Q: What does DD-r²SCANH with spin-orbit coupling give for CdGe$_{2}$I$_{6}$ (P-31m)?
A: The calculated bandgap energy is 2.97 eV.

Task: estimate the HSE06 hybrid DFT result for the lead zinc fluoride PbZnF$_{6}$ (R-3).
Answer: calculated bandgap energy 3.92 eV

Q: What does HSE06 hybrid DFT give for the hafnium tin oxide HfSnO$_{4}$ (Pmn2$_{1}$)?
A: The calculated bandgap energy is 4.18 eV.

Experiment gives CuGaO2 (R-3m) a band gap of 2.55 eV (powder, optical absorption).
Q: What does HSE06 hybrid DFT give for delafossite CuGaO2 (R-3m)?
A: The calculated bandgap energy is 2.46 eV.

In the lab, AgInO2 (R-3m) shows an optical gap of 1.9 eV (optical onset).
Q: What does DD-r²SCANH with spin-orbit coupling give for 3R-AgInO$_{2}$?
A: The calculated bandgap energy is 2.23 eV.

Q: What does r2SCAN meta-GGA give for intermetallic SrScSn (I4/mmm)?
A: The calculated bandgap energy is 0.00 eV.

Task: estimate the HSE06 hybrid DFT result for BS$_{3}$Tb (Pna2$_{1}$) (remark: 4f levels left out).
Answer: calculated bandgap energy 3.30 eV

Task: estimate the r2SCAN meta-GGA result for O$_{8}$PoSi$_{2}$Zr (I-4m2).
Answer: calculated bandgap energy 4.09 eV

Task: estimate the HSE06 hybrid DFT result for TlAlF6 (P21/c).
Answer: calculated bandgap energy 5.39 eV

Experimentally, BaSi2 (orthorhombic, BaSi2 type, Pnma) has a band gap of 1.3 eV (300 K, indirect; one of two listed values).
Q: What does r²SCAN+rVV10 give for BaSi2 (P6/mmm)?
A: The calculated bandgap energy is 0.00 eV.

Q: What does r2SCAN meta-GGA give for the sodium hafnium fluoride Na$_{2}$HfF$_{6}$ (P-1)?
A: The calculated bandgap energy is 7.84 eV.

Q: What does HSE06 hybrid DFT give for PbBrCl (Pnma)?
A: The calculated bandgap energy is 4.35 eV.

Task: estimate the HSE06 hybrid DFT result for the zinc indium aluminum selenide ZnInAlSe$_{4}$ (I-4).
Answer: calculated bandgap energy 2.35 eV

In the lab, CdGa2S4 (I-4) shows a band gap of 3.4 eV (indirect, optical absorption).
Q: What does HSE06+D3 give for the cadmium gallium sulfide CdGa$_{2}$S$_{4}$ (I-4)?
A: The calculated bandgap energy is 3.44 eV.

Q: What does r2SCAN meta-GGA give for TmRhSi3 (Cmmm) (remark: 4f levels left out)?
A: The calculated bandgap energy is 0.00 eV.

Measurements on SnS (orthorhombic, Pnma) find a band gap of 1.08 eV.
Task: estimate the HSE06 hybrid DFT result for the tin sulfide SnS (P2$_{1}$3).
Answer: calculated bandgap energy 2.23 eV

Q: What does HSE06 hybrid DFT give for CaTiBr6 (C2)?
A: The calculated bandgap energy is 2.56 eV.

Task: estimate the r2SCAN meta-GGA result for the tantalum rhenium oxide TaReO$_{6}$ (Fm-3m).
Answer: calculated bandgap energy 0.82 eV

Measurements on LaAlO3 (R-3c) find a band gap of 5.6 eV (perovskite).
Q: What does GW (G0W0 from r²SCAN) give for rhombohedral LaAlO3 (R-3c)?
A: The calculated bandgap energy is 5.97 eV.

Q: What does HSE06 hybrid DFT give for Na$_{2}$O$_{6}$TeTi (R3)?
A: The calculated bandgap energy is 4.43 eV.

Q: What does HSE06 hybrid DFT give for InRhV2O8 (C2/m)?
A: The calculated bandgap energy is 3.26 eV.

Task: estimate the DD-RSH-CAM with spin-orbit coupling result for C$_{2}$O$_{5}$Tl$_{2}$ (C2/c).
Answer: calculated bandgap energy 5.42 eV

As measured, Al2O5Si (Pnnm) has a band gap of 9.2 eV (andalusite, 300 K, normal-incidence specular reflectance).
Q: What does evGW0 give for andalusite (Al$_{2}$O$_{5}$Si)?
A: The calculated bandgap energy is 8.74 eV.

Task: estimate the r2SCAN meta-GGA result for orthorhombic CsCaI3 (Pnma).
Answer: calculated bandgap energy 4.44 eV

Task: estimate the HSE06+D3 result for AsS$_{2}$TeTl$_{3}$ (P2$_{1}$2$_{1}$2$_{1}$).
Answer: calculated bandgap energy 1.33 eV

Q: What does HSE06 hybrid DFT give for Ba$_{2}$Cl$_{2}$O$_{2}$Pd (I4/mmm)?
A: The calculated bandgap energy is 0.55 eV.

Q: What does r2SCAN meta-GGA give for the nickel ruthenium phosphide NiRuP (P-62m)?
A: The calculated bandgap energy is 0.00 eV.

Task: estimate the r2SCAN meta-GGA result for GdHI (P-6m2).
Answer: calculated bandgap energy 0.00 eV

Q: What does r2SCAN meta-GGA give for BiAsO4 (I41/a)?
A: The calculated bandgap energy is 3.50 eV.

Task: estimate the HSE06 hybrid DFT result for the bismuth bromide BiBr$_{3}$ (C2/m).
Answer: calculated bandgap energy 3.45 eV

Task: estimate the r2SCAN meta-GGA result for the calcium tantalum boride CaTaB$_{4}$ (P6/mmm).
Answer: calculated bandgap energy 0.00 eV

Task: estimate the HSE06 hybrid DFT result for the sodium lanthanum oxide NaLaO$_{2}$ (R-3m).
Answer: calculated bandgap energy 5.48 eV